compound & symmetry & case & measured & functional & remark & result \\
\hline
MgB$_{2}$F$_{8}$ & #12 & neutral missing B atom, 33-atom cell & - & r2SCAN+D3(BJ) & - & computed widest gap near the Fermi level 5.460 eV; computed gap between filled and empty levels 2.040 eV \\
Si13C & Imm2 & neutral C-on-Si antisite (site 3 of 7), 28-atom cell & - & HSEsol & - & computed widest gap near the Fermi level 0.504 eV; computed gap between filled and empty levels 0.504 eV \\
CdSr$_{2}$TeO$_{6}$ & #12 & - & CdSr2TeO6 (P21/c): band gap 3.8 eV (powder, diffuse reflectance) & DFT-HSE06 & - & computed widest gap near the Fermi level 3.457 eV; computed gap between filled and empty levels 3.457 eV \\
BaGeAs$_{2}$O$_{8}$ & #12 & neutral missing O atom (site 2 of 3), 36-atom cell & - & DFT-r2SCAN & - & computed widest gap near the Fermi level 3.634 eV; computed gap between filled and empty levels 3.634 eV \\
Mo4Se5Te3 & Pm & S substituting for Te (site 2 of 3), 1 in 6 & - & HSE06+D3(BJ) & - & computed widest gap near the Fermi level 1.237 eV; computed gap between filled and empty levels 1.237 eV \\
CdCeCsSe$_{3}$ & #63 & I replacing Se (4-fold site), 1 in 18 & undoped CdCeCsSe3 (orthorhombic, Cmcm): band gap 2.4 eV & B3LYP & doubtful & computed widest gap near the Fermi level 2.720 eV \\
Ge$_{11}$Si & #146 & - & - & DFT-HSE06 & - & computed widest gap near the Fermi level 0.487 eV; computed gap between filled and empty levels 0.487 eV \\
ilmenite TiNiO$_{3}$ & - & P replacing Ti, 1 in 8 & - & DFT-r2SCAN & not the ground state & computed widest gap near the Fermi level 2.042 eV; computed gap between filled and empty levels 0.000 eV \\
ReRb$_{2}$Br$_{6}$ & #225 & neutral missing Br atom, 36-atom cell & - & DFT-PBEsol & not the ground state; doubtful: the moment doesn't fit the electron count, so bands are partly filled on this k-mesh & computed widest gap near the Fermi level 0.613 eV; computed gap between filled and empty levels 0.000 eV \\
H$_{4}$MnPO$_{5}$F & #2 & Cr replacing Mn, 1 in 4 & - & r2SCANh & - & computed widest gap near the Fermi level 2.878 eV; computed gap between filled and empty levels 2.878 eV; net spin moment of the cell 19 μB; largest spin moment on one atom 4.621 μB \\
delafossite GaCuO$_{2}$ & - & - & band gap 2.55 eV (powder, optical absorption) & PBEsol+SOC & - & computed widest gap near the Fermi level 0.916 eV; computed gap between filled and empty levels 0.916 eV \\
InGa5P6 & Pmm2 & neutral Ga vacancy (site 2 of 3), 24-atom cell & - & DFT-r2SCAN & - & computed widest gap near the Fermi level 1.412 eV; computed gap between filled and empty levels 0.000 eV \\
Al$_{2}$HgSeTe$_{3}$ & #1 & neutral Se-on-Te antisite (site 1 of 3), 35-atom cell & - & DFT-r2SCAN & - & computed widest gap near the Fermi level 1.508 eV; computed gap between filled and empty levels 1.508 eV \\
tetragonal TiPbO$_{3}$ & #99 & As replacing Ti, 1 in 8 & - & B3LYP & doubtful: it relaxed to a cell whose proportions differ from the given one's by over 8% & computed widest gap near the Fermi level 1.743 eV; computed gap between filled and empty levels 1.743 eV; net spin moment of the cell 1 μB; largest spin moment on one atom 0.153 μB \\
AlInSb$_{2}$ & #160 & neutral In-on-Al antisite (site 1 of 2), 32-atom cell & - & r2SCANh & - & computed widest gap near the Fermi level 1.202 eV; computed gap between filled and empty levels 1.202 eV \\
CdSrSbBr & #166 & Se replacing Sb, 1 in 8 & - & r2SCAN+D3(BJ) & doubtful: the moment doesn't fit the electron count, so bands are partly filled on this k-mesh & computed widest gap near the Fermi level 0.418 eV; computed gap between filled and empty levels 0.000 eV \\
In2HfSiO7 & Cm & Pb substituting for In, 1 in 6 & - & DFT (LDA) & - & computed widest gap near the Fermi level 1.868 eV; computed gap between filled and empty levels 0.000 eV \\
half-Heusler RhHfAs & - & - & - & rMGGAC & - & computed widest gap near the Fermi level 1.071 eV; computed gap between filled and empty levels 1.071 eV \\
Eu$_{2}$SiS$_{4}$ & #11 & - & - & DFT-r2SCAN & - & computed widest gap near the Fermi level 0.282 eV; computed gap between filled and empty levels 0.282 eV \\
Mg$_{4}$STe$_{3}$ & #25 & P replacing S, 1 in 4 & - & DFT-HSE06 & - & computed widest gap near the Fermi level 1.590 eV; computed gap between filled and empty levels 0.971 eV; net spin moment of the cell 1 μB; largest spin moment on one atom 0.318 μB \\
Pb$_{7}$S$_{2}$Te$_{5}$ & #2 & Sb replacing Pb (next to 6 Te), 1 in 14 & - & optB88-vdW & - & computed widest gap near the Fermi level 0.652 eV; computed gap between filled and empty levels 0.000 eV \\
HfMgO$_{3}$ & #148 & neutral Hf self-interstitial, 40-atom cell & - & DFT-HSE06 & - & computed widest gap near the Fermi level 4.698 eV; computed gap between filled and empty levels 0.000 eV; net spin moment of the cell 2 μB \\
CuYF$_{6}$ & #148 & Zn replacing Cu, 1 in 4 & - & DFT-HSE06 & - & computed widest gap near the Fermi level 5.394 eV; computed gap between filled and empty levels 0.878 eV; net spin moment of the cell 7 μB; largest spin moment on one atom 1.260 μB \\
SnPb$_{3}$SSe$_{3}$ & #1 & neutral S-on-Pb antisite (site 2 of 3), 32-atom cell & - & DFT-r2SCAN & doubtful: the cells may differ in a second way, such as a distortion that only some of them made, so their differences needn't come from the stated change & computed widest gap near the Fermi level 0.511 eV; computed gap between filled and empty levels 0.511 eV \\